DFT results

Q: What does PET-OMat-S (machine-learned potential) give for B4PAsSb2 in Pmm2?
A: The frequency of the lowest Γ-point optical mode (negative values denote imaginary frequencies) is 109.0 cm^-1, the direction-averaged lattice contribution to the thermal conductivity at room temperature is 133.6 W/(m K) and the mean κ_lat of the monoisotopic crystal at room temperature is 158.7 W/(m K).

Task: estimate the r²SCAN result for SrCaNBr in R3m, No. 160 (remark: doubtful).
Answer: orientationally averaged effective hole mass (harmonic average) 2.725 m₀

Q: What does r²SCAN give for rock-salt CdS ([111] axis strained uniaxially by +1%)?
A: The cell parameter a is 5.467 Å, the density ρ is 5.873 g cm⁻³, the mean nearest-neighbour distance is 2.734 Å, the shortest S–neighbor distance in the first coordination shell is 2.734 Å, the longest S bond length in the first coordination shell is 2.734 Å and the average strain perpendicular to the loading direction is -0.303 %.
Measurements on unstrained CdS (Fm-3m) find a = 5.464 Å (powder). Measurements on unstrained CdS (greenockite, P63mc) find a density of 4.8 g/cm³ (specific gravity of mineral).

Q: What does PBEsol+D3(BJ) give for BaMgOS in P6₃mc, No. 186?
A: The Debye temperature derived from elastic moduli is 304.7 K.

Q: What does GGA-PBEsol give for MgPt5P in P4/mmm?
A: The enthalpy of formation is -0.61 eV/atom.

Q: What does HSE give for the indium oxide In₂O₃ in P-42₁c, No. 114?
A: The calculated E_gap is 2.39 eV.
Experiment gives In2O3 (Ia-3) a band gap of 2.8 eV (indirect).

Q: What does SevenNet-l3i5 (machine-learned potential) give for the calcium aluminum nitride Ca₃AlN in Pm-3m, No. 221?
A: The volume is 23.6 Å3/atom.

Q: What does GGA-PBEsol give for Sc4Zr2Bi2ON in I4/mmm?
A: The volume is 17.8 Å3/atom.

Q: What does SG4 give for ordered In₀.₇₅Ga₀.₂₅P₀.₅Sb₀.₅ in R3m, No. 160?
A: The calculated E_gap is 0.00 eV.

Q: What does SevenNet-l3i5 (machine-learned potential) give for intermetallic MgCu₂Ga in P4/mmm, No. 123 ([100], [001] shear strain component = +2.4%) (remark: doubtful: it relaxed to a cell whose proportions differ from the given one's by over 8%)?
A: The frequency of the lowest Γ-point optical mode (negative values denote imaginary frequencies) is 107.3 cm^-1.

Task: estimate the r²SCAN+D3(BJ)-ATM result for CsSrCO₃F in P-6m2, No. 187 ((11-20) biaxial strain, ε = -0.75%).
Answer: calculated minimum direct band gap 4.953 eV

Q: What does HSE give for the barium thallium tantalum oxide Ba₂TlTaO₆ in Fm-3m, No. 225 ([001] axis strained uniaxially by +0.8%)?
A: The frequency of the lowest Γ-point optical mode (negative values denote imaginary frequencies) is -93.08 cm^-1.

Task: estimate the GGA-PBEsol result for ordered Mg₀.₂Cd₀.₈S₀.₄Se₀.₆ in R3m, No. 160 (ε = -4.5% along [0001], all other strain components zero) (remark: without LO-TO splitting).
Answer: highest optical phonon frequency at Γ 321 cm^-1

Q: What does GGA-PBEsol give for intermetallic VZn₂ in P6/mmm, No. 191 (lattice fixed to that of VCu₂)?
A: The free-carrier plasma energy in the c direction is 7.648 eV, the directionally averaged resistivity–mean free path product is 6.386 10⁻¹⁶ Ω m², the basal-plane ρλ is 10.44 10⁻¹⁶ Ω m² and the (ρλ)_c is 3.595 10⁻¹⁶ Ω m².

Q: What does PET-MAD-S 1.6 (machine-learned potential) give for ordered Al₀.₅In₀.₂₅Ga₀.₂₅As₀.₂₅Sb₀.₇₅ in Amm2, No. 38 (lattice fixed to that of Al₂InGaPSb₃)?
A: The frequency of the lowest Γ-point optical mode (negative values denote imaginary frequencies) is 26.27 cm^-1.

Q: What does GGA-PBEsol give for Na₂RhO₂F in P-3m1, No. 164?
A: The Hill shear modulus is 58.49 GPa, the VRH Young's modulus is 146.9 GPa, the elastic constant C11 is 216.4 GPa, the elastic constant C12 is 66.64 GPa and the elastic constant C13 is 55.73 GPa.

Q: What does HSE give for LiNbO3-type ZnSnO3 in R3c (+2% biaxial strain in the (11-20) plane)?
A: The calculated minimum direct band gap is 2.867 eV.
Experiment gives unstrained ZnSnO3 (R3c) a band gap of 3.4 eV.

Task: estimate the HSE06+D3 result for LuSbCl6 in C2 (remark: without LO-TO splitting).
Answer: highest optical phonon frequency at Γ 263 cm^-1

Q: What does GGA-PBEsol give for intermetallic HfZrMoGa in P4mm, No. 99?
A: The Debye temperature derived from elastic moduli is 301.1 K.

Task: estimate the PET-MAD-S 1.6 (machine-learned potential) result for PtCoO₂ delafossite ((0001) biaxial strain, ε = -1.2%).
Answer: volume 10.0 Å3/atom

Task: estimate the r²SCAN result for intermetallic Pt₄Ni in C2/m, No. 12.
Answer: average DOS within approximately ±0.4 eV of the Fermi level 0.964 states/eV per atom, electron spin polarization in an energy window around EF -5.78 % and largest local spin magnetic moment μ_spin 1.108 Bohr magnetons

Task: estimate the GGA-PBEsol result for intermetallic Sc₂CuAl in P4/mmm, No. 123.
Answer: Debye temperature derived from elastic moduli 430.5 K

Task: estimate the r²SCAN+D3(BJ) result for the strontium tin iodide Sr₂SnI₆ in C2/m, No. 12 (remark: without LO-TO splitting).
Answer: highest optical phonon frequency at Γ 146 cm^-1

Task: estimate the rev-vdW-DF2 result for W₂CSe₂ in R-3m, No. 166.
Answer: average DOS within approximately ±0.2 eV of the Fermi level 0.421 states/eV per atom

Q: What does HISS give for alpha-KrF₂ (at 6 GPa)?
A: The calculated minimum direct band gap is 6.241 eV.

Task: estimate the DFT-LDA result for intermetallic Pt₂CuGa in Fm-3m, No. 225.
Answer: volume 13.5 Å3/atom

Q: What does PET-MAD-S 1.6 (machine-learned potential) give for intermetallic CaZnSn in C2/m, No. 12?
A: The volume is 23.8 Å3/atom.
As measured, CaZnSn (P63mc) has a volume of 23.86 Å³/atom (diffraction).

Task: estimate the HISS result for AgHfPO5 in C2/c.
Answer: volume 13.1 Å3/atom

Q: What does r²SCAN give for ordered TiS₁.₅Se₀.₅ in P-3m1, No. 164 (remark: doubtful: it includes the strain energy of another functional's geometry)?
A: The enthalpy of formation is -1.46 eV/atom.

Q: What does HISS give for SnSi4C in Imm2 (at 12 GPa)?
A: The average DOS within approximately ±0.2 eV of the Fermi level is 0.045 states/eV per atom.

Task: estimate the r²SCAN result for In₆AlP₅As₂ in R3m, No. 160.
Answer: frequency of the lowest Γ-point optical mode (negative values denote imaginary frequencies) 30.27 cm^-1, direction-averaged lattice contribution to the thermal conductivity at room temperature 27.71 W/(m K), basal-plane (⊥ c) lattice thermal conductivity at room temperature 31.12 W/(m K), lattice thermal conductivity in the c direction at room temperature 20.90 W/(m K) and mean κ_lat of the monoisotopic crystal at room temperature 27.81 W/(m K)

Q: What does PET-OMAD-S (machine-learned potential) give for intermetallic SrMgCu₂Cd₂ in P-3m1, No. 164 (remark: without LO-TO splitting)?
A: The highest optical phonon frequency at Γ is 211 cm^-1.